| Crystal | Space group | System | expt. | Functional | Volume [Å³ per atom] |
|---|---|---|---|---|---|
| CdHgZn2Se4 | P3m1, No. 156 | under 6 GPa | - | AM05 | 23.4 |
| KInW2O8 | P-3m1, No. 164 | - | KInW2O8 (P-3c1): volume 17.56 Å³/atom (diffraction) | DFT-PBEsol | 17.9 |
| HfTe2 | P-3m1, No. 164 | under 1 GPa | - | optB88-vdW | 30.6 |
| TiSn3S6Te2 | P3m1, No. 156 | - | - | DFT (LDA) | 22.5 |
| Ni3Sb | P63/mmc | - | Ni3Sb (Pmmn): volume 13.02 Å³/atom (diffraction) | DFT (LDA) | 12.2 |
| SrCa3Sn2O8 | Pm | - | - | DFT (LDA) | 13.1 |
| BaInAlGe2 | P3m1 | - | - | DFT-r2SCAN | 26.8 |
| SnHfTa2S8 | P2/m, No. 10 | - | - | vdW-DF-C09 | 20.3 |